Simulation summary

crystal	symmetry	case	observed	theory	remark	maximum zone-center phonon frequency (no LO-TO splitting) [cm⁻¹]
rock salt zinc oxide	Fm-3m	uniaxial [001] strain of +1%, laterally clamped	unstrained ZnO (P63mc): highest zone-centre phonon 551.7 cm⁻¹ (single crystal, 10 K, inelastic neutron scattering)	AM05	without LO-TO splitting	242